First-principles data

ZrW3Si4 (space group Pmm2, no. 25) by BLYP => near-Fermi-level density of states (DOS, window half-width ≈ 0.2 eV) 0.421 states/eV per atom
TaNb4C5 (space group P-6m2, no. 187), same cell size and shape as TaNb4N5 by DFT-PBE => near-Fermi-level density of states (DOS, window half-width ≈ 0.2 eV) 0.755 states/eV per atom
wurtzite GaAs (space group P63mc) by DFT-PBE => K0 56 GPa; vs measured: GaAs (F-43m): bulk modulus 74.8 GPa
SrHfN2 (space group P4/nmm), at 20 GPa by DFT-PBEsol => calculated smallest valence-to-conduction band gap at the same k-point 1.205 eV
HfZr4N5 (space group C2/m, no. 12), [010]–[100] shear strain: +1.5% by MACE-MPA-0 (machine-learned potential) => ΔE vs. the undeformed cell 1.386 meV per atom, shear stress 2.443 GPa
Ti4Ru5Ni (space group P4/mmm, no. 123) by MACE-MPA-0 (machine-learned potential) (remark: without LO-TO splitting) => top zone-centre optical mode 334 1/cm
Y2Ti2O3S3 (space group P-4m2) by DFT (LDA) (remark: doubtful) => net spin moment 0.0 μ_B/atom
ZrNb2V3N6 (space group P3m1, no. 156), +2% uniaxial deformation along [0001] by RPBE => near-Fermi-level density of states (DOS, window half-width ≈ 0.4 eV) 0.413 states/eV per atom, ΔE vs. the undeformed cell 6.429 meV per atom, longitudinal stress in uniaxial tension (+) or compression (−) 10.35 GPa
NaLaTa2O6 (space group P4/mmm), +1% biaxial strain in the (110) plane by DFT-PBEsol => near-Fermi-level density of states (DOS, window half-width ≈ 0.2 eV) 0.279 states/eV per atom, ΔE vs. the undeformed cell 2.337 meV per atom, direction-averaged in-plane stress σip (positive for tension) 3.043 GPa
CdGa2PbO6 (space group R-3, no. 148), at 3 GPa by DFT-PBEsol => directionally averaged hole effective mass (harmonic mean) 2.191 m0
Ta2VN3 (space group P-6m2, no. 187) by DFT (LDA) => cell volume per atom 10 Å³/atom
L12 YPt3 (space group Pm-3m) by DFT-r2SCAN => lowest zone-center optical phonon frequency (negative if imaginary) 118.4 1/cm
Sn2GeSiO8 (space group Pmmm, no. 47) by DFT-PBE => cell volume per atom 11 Å³/atom
cubic BaZrO3 (space group Pm-3m), -1.6% uniaxial strain along [110] by vdW-DF-cx (remark: doubtful) => directionally averaged hole effective mass (harmonic mean) 1.181 m0
Sn3Ge3N8 (space group Pm, no. 6) by PET-OMAD-S (machine-learned potential) => cell volume per atom 14 Å³/atom
ScTaIn2As2 (space group F222, no. 22), (001) in-plane biaxial strain of +1.5% by PW91 => cell volume per atom 20 Å³/atom
Ir4InAlB4 (space group C2/m, no. 12) by PET-MAD-S 1.6 (machine-learned potential) (remark: doubtful: it relaxed to a cell whose proportions differ from the given one's by over 8%) => polycrystalline shear modulus in the Voigt-Reuss-Hill approximation 78.20 GPa, E_Hill 205.8 GPa
AuCu3O2 (space group R-3m) by SevenNet-l3i5 (machine-learned potential) => K0 80 GPa
Mg2CdZnTe4 (space group Pm, no. 6) by HSE06@PBE => calculated smallest valence-to-conduction band gap at the same k-point 2.155 eV
Sr3HfTi2O9 (space group P4/mmm, no. 123) by DFT-PBE => lattice constant a 4.028 Å, lattice parameter c 11.98 Å, ρ 5.822 g cm⁻³, mean nearest-neighbour distance 2.141 Å, min. Hf–1NN distance 2.014 Å, maximum first-shell Hf–neighbour separation r_max 2.109 Å
AuAg (space group R-3m), started as R-3m by DFT-PBE => lattice constant a 2.913 Å, lattice parameter c 29.13 Å, ρ 14.19 g cm⁻³, mean nearest-neighbour distance 2.913 Å, shortest interatomic distance involving Au 2.913 Å
Hf3InN4 (space group Pm-3m, no. 221) by MACE-MPA-0 (machine-learned potential) => K0 264 GPa
GeNi2O4 (space group I-42m, no. 121), same cell size and shape as GeCu2O4 by DFT-PBE (remark: doubtful) => near-Fermi-level density of states (DOS, window half-width ≈ 0.2 eV) 0.567 states/eV per atom, spin polarization around the Fermi energy -9.89 %
CaC2-type lanthanum dicarbide by DFT-PBE => K0 92 GPa; vs measured: bulk modulus 76.3 GPa (tetragonal CaC2-type, 300 K, synchrotron powder XRD in diamond anvil cell)